Calculated properties

| formula | symmetry | method | result | experiment |
|---|---|---|---|---|
| tetragonal BaMnPF | No. 129 | HSE06 hybrid DFT | maximum local magnetic moment 4.17 μB; μ_0M_s 0.00 T; min(E_non-FM) − EFM -345 meV per magnetic atom | - |
| orthorhombic Mn2SiB2 | No. 65 | r2SCAN meta-GGA | maximum local magnetic moment 2.34 μB; μ_0M_s 0.00 T; abs((N_↑ − N_↓)/(N_↑ + N_↓)) at EF 0.00 %; min(E_non-FM) − EFM -185 meV per magnetic atom | - |
| triclinic Li8Fe4O11 | No. 1 | r2SCAN+U+rVV10 | maximum local magnetic moment 3.93 μB; μ_0M_s 0.00 T; min(E_non-FM) − EFM -22 meV per magnetic atom | - |
| Cr23C6-type Co20Al3B6 | - | r2SCAN meta-GGA | maximum local magnetic moment 1.51 μB; μ_0M_s 0.96 T; abs((N_↑ − N_↓)/(N_↑ + N_↓)) at EF 41 %; min(E_non-FM) − EFM 56 meV per magnetic atom | ordered moment = 0.6 μB (for Co, thermomagnetic measurement), saturation moment per atom = 0.462 μB (tau (Cr23C6 type), per Co atom, extrapolated to 0 K and infinite field) |